Simulation summary

Within EAM (force field), Mo2W5 (Fmmm, no. 69) (+1.5% biaxial strain in the (001) plane) is found to have a volume per atom of 16 Å3/atom.

Within LDA, K2SiF6 (Fm-3m) (+0.5% biaxial strain in the (111) plane) is found to have a strain energy of -0.051 meV atom⁻¹ and a mean in-plane stress σ∥ (positive = tensile) of 0.270 GPa.

Within rigid-ion Morse (force field), MgGeO3 (R32) (+1.6% biaxial strain in the (11-20) plane, other dimensions held) is found to have a strain energy of 7.000 meV atom⁻¹ and a mean in-plane stress σ∥ (positive = tensile) of 6.848 GPa.

Within GGA-PBEsol, SnGeSi2O8 (P3, no. 143) (at 4 GPa) is found to have an average electron effective mass of 0.53 m_0.

PbCsI3 (Pm-3m, no. 221) was studied in HSE, where its calculated lowest direct bandgap equals 1.668 eV.

Within SevenNet-0 (machine-learned potential), PbAl2ZrO6 (Imm2) is found to have a volume per atom of 11 Å3/atom.

Within GGA-PBE, ordered PbGe0.5Sn0.5 (R3m, no. 160) is found to have an elastic stiffness c33 of 55.51 GPa and an elastic stiffness c44 of 12.58 GPa.

cubic ZnS (+1% biaxial strain in the (111) plane) was studied in MS2, where its strain energy equals 1.553 meV atom⁻¹ and its mean in-plane stress σ∥ (positive = tensile) equals 1.541 GPa.

Within MACE-MPA-0 (machine-learned potential), VSc4N5 (R-3m, no. 166) is found to have a volume per atom of 11 Å3/atom.

NaCl-type TlBr was studied in GGA-PBE, where its volume per atom equals 39 Å3/atom. Experimentally, TlBr (Pm-3m) has a volume of 31.52 Å³/atom (diffraction).

AlInSc2N4 (Cmmm, no. 65) was studied in GGA-PBE, where its calculated lowest direct bandgap equals 0.932 eV.

Within GGA-PBEsol, a nanosheet of ordered In0.5Ga0.5S (on the lattice of InGaSe2) (remark: doubtful) is found to have a CBM depth below vacuum of 4.9 eV.

spinel In2NiO4 was studied in r²SCAN, where its magnetic moment equals 0.3 μB/atom.

Within rVV10, ZrPbO3 (P4mm, no. 99) (+1.2% biaxial strain in the (100) plane) is found to have a volume per atom of 15 Å3/atom. In the lab, unstrained ZrPbO3 (Pbam) shows a volume of 14.27 Å³/atom (100 K, diffraction).

Within GGA-PBE, CdAu4La2Ge (R-3m, no. 166) (+2.4% biaxial strain in the (10-10) plane, other dimensions held) (remark: doubtful: the k-mesh, or the interpolation on it, may be too coarse) is found to have a density of electronic states g(E) within roughly 0.2 eV on either side of the Fermi level of 0.475 states/eV per atom.

Within GGA-PBEsol, rock salt HfC (Fm-3m, no. 225) (remark: without LO-TO splitting) is found to have a highest phonon wavenumber at q = 0 (without LO–TO splitting) of 452 cm^-1.

Within EAM (force field), D022 Al3Mo (+1.6% uniaxial strain along [110], other dimensions held) (remark: doubtful: it relaxed to a cell whose proportions differ from the given one's by over 8%) is found to have a strain energy of 1.066 meV atom⁻¹ and an axial stress under uniaxial loading (tensile positive) of 1.171 GPa.

Pd2Si (Pnnm) was studied in WC, where its density of electronic states g(E) within roughly 0.4 eV on either side of the Fermi level equals 0.433 states/eV per atom.

Within PET-OMat-S (machine-learned potential), Ga4In3P7 (R3m, no. 160) (-1.5% biaxial strain in the (0001) plane) is found to have a strain energy of 4.954 meV atom⁻¹ and a mean in-plane stress σ∥ (positive = tensile) of -2.304 GPa.

NaTlZn2F6 (Pmm2) was studied in GGA-PBE (remark: doubtful), where its direction-averaged hole mass mh (harmonic mean) equals 1.628 m_0.

SnSi5C6 (P3m1) was studied in GGA-PBE (remark: without LO-TO splitting), where its highest phonon wavenumber at q = 0 (without LO–TO splitting) equals 908 cm^-1.

wurtzite CdS (P63mc, no. 186) was studied in GGA-PBE, where its volume per atom equals 26 Å3/atom. When CdS (P63mc) is measured, the volume is 25.12 Å³/atom (diffraction).

Within r²SCAN, CsKMnF4 (I4mm) (on the lattice of RbKMnF4) is found to have a magnetic moment of 0.7 μB/atom.

Cu2YKO4 (Amm2, no. 38) was studied in GGA-PBEsol, where its cell length a equals 3.836 Å, its lattice parameter b equals 3.461 Å, its cell parameter along the c axis equals 15.88 Å, its density equals 5.027 g/cm3 and its mean nearest-neighbour distance equals 1.981 Å.